Q: What does PBE+D3(BJ) give for GeS2 in P42/nmc?
A: The electron effective mass m* is 0.22 m0.

Task: estimate the PBE result for the (110) face of thortveitite (scandium disilicate) in C2/m (15.4 Å film).
Answer: ⟨d_NN⟩ 1.720 Å, film thickness t from the outermost nuclear positions 14.44 Å and shortest interatomic distance 1.622 Å

Task: estimate the PBE result for a two-dimensional structure of Ga5In3Se8.
Answer: ionization energy 5.91 eV

Task: estimate the vdW-DF-C09 result for a two-dimensional structure of SnZrS2Se2 (remark: doubtful).
Answer: electron work function 6.10 eV

Task: estimate the PBEsol result for Ga2Al2GeO8 in C2/m.
Answer: K_0 168 GPa

Task: estimate the vdW-DF2 result for neutral antisite Mg on the Li sublattice (Mg_{Li}) in MgLiAs in F-43m (48-atom cell) (remark: doubtful).
Answer: total spin moment m_s of the cell 0.426 μB and maximum spin magnetic moment on a single atom 0.019 μB

Q: What does r²SCAN give for BaSrTi2O6 in R3m?
A: The ΔE_f is -3.43 eV atom⁻¹.

Task: estimate the PW91 result for Te on the P site (Te_{P}) (site 2 of 4) in Ga2In3P4As in Cm (1 in 12) (remark: doubtful: it includes the strain energy of another functional's geometry).
Answer: substitution energy 0.27 eV

Q: What does PBE give for the (100) face of Cu2Pt in I4/mmm (6.9 Å film)?
A: The electron work function is 4.57 eV.

Task: estimate the PET-OMat-S (machine-learned potential) result for the (10-10) face of NiAs-type nickel(II) telluride in P6_3/mmc (6.9 Å film).
Answer: specific surface energy 0.40 J/m^2

Task: estimate the PBE+D3(BJ) result for a two-dimensional structure of GaIn5Se6 in Cm (1 layer) (remark: doubtful).
Answer: ionization energy 5.91 eV

Q: What does r²SCAN give for a neutral Ru self-interstitial (Ru_{i}) in Ru2LaAs2 in I4/mmm (25-atom cell)?
A: The maximum host-atom displacement Δr_max is 0.420 Å.

Q: What does PBE+D3 give for the (11-20) face of ZnMgO2 in P3m1 (4.9 Å film)?
A: The ionization energy is 5.71 eV.

Task: estimate the EAM (force field) result for Al2NiTa in I-4m2 (remark: doubtful: it relaxed to a cell whose proportions differ from the given one's by over 8%).
Answer: lowest zone-center optical phonon frequency (negative if imaginary) 126.5 cm-1

Q: What does PBE give for a neutral In self-interstitial (In_{i}) in In2CuO4 in Fd-3m (28-atom cell) (remark: doubtful)?
A: The density of states within about 0.4 eV of the Fermi energy is 0.204 states/eV per atom and the spin polarization P close to the Fermi level is -67.05 %.

Q: What does PBEsol give for the (11-20) face of Mg2SSe in R-3m (3.8 Å film)?
A: The ⟨d_NN⟩ is 2.429 Å, the film thickness t from the outermost nuclear positions is 2.435 Å and the shortest interatomic distance is 2.378 Å.

Task: estimate the LDA+U result for a neutral O vacancy (site 1 of 4) in AgFeMo2O8 in P2 (24-atom cell) (remark: not the ground state).
Answer: total spin moment m_s of the cell 8 μB and maximum spin magnetic moment on a single atom 3.817 μB

Q: What does LDA give for the (11-20) surface of In2PAs in R3m (10.6 Å film)?
A: The electron affinity is 4.19 eV.

Task: estimate the HSE06@PBE result for the (010) face of yttrium niobate in Imm2 (9.9 Å film).
Answer: calculated minimum vertical band gap 5.201 eV
In the lab, bulk YNbO4 (monoclinic fergusonite, C2/c) shows a band gap of 4.56 eV (powder, 300 K, diffuse reflectance).

Q: What does rVV10 give for C substituting for N (site 2 of 6) in AlB5N6 in Cm (1 in 18)?
A: The length of lattice vector a is 13.11 Å, the b-axis length is 2.580 Å, the length of lattice vector c is 7.136 Å, the ⟨d_NN⟩ at the dopant site is 1.415 Å and the relative change in volume per atom is 0.916 %.

Q: What does PBEsol give for the (001) surface of CoCu2 in I4/mmm (11.0 Å film)?
A: The ⟨d_NN⟩ is 2.459 Å, the film thickness t from the outermost nuclear positions is 9.083 Å and the shortest interatomic distance is 2.459 Å.

Task: estimate the PBE+D3(BJ) result for Br on the S site (Br_{S}) (site 3 of 3) in V2S3Se in P3m1 (1 in 12).
Answer: density of states within about 0.4 eV of the Fermi energy 0.534 states/eV per atom, spin polarization P close to the Fermi level -10.79 %, total spin moment m_s of the cell 4.195 μB and maximum spin magnetic moment on a single atom 0.764 μB

Q: What does LAK give for Cd on the Al site (Cd_{Al}) in AlSrSi in P-6m2 (1 in 8)?
A: The density of states within about 0.4 eV of the Fermi energy is 0.341 states/eV per atom.

Task: estimate the optB88-vdW result for a neutral O vacancy (V_{O}) (5-fold site) in yttrium orthoaluminate in Imma (40-atom cell, from the pure elements) (remark: doubtful: it includes the strain energy of another functional's geometry).
Answer: formation energy 7.07 eV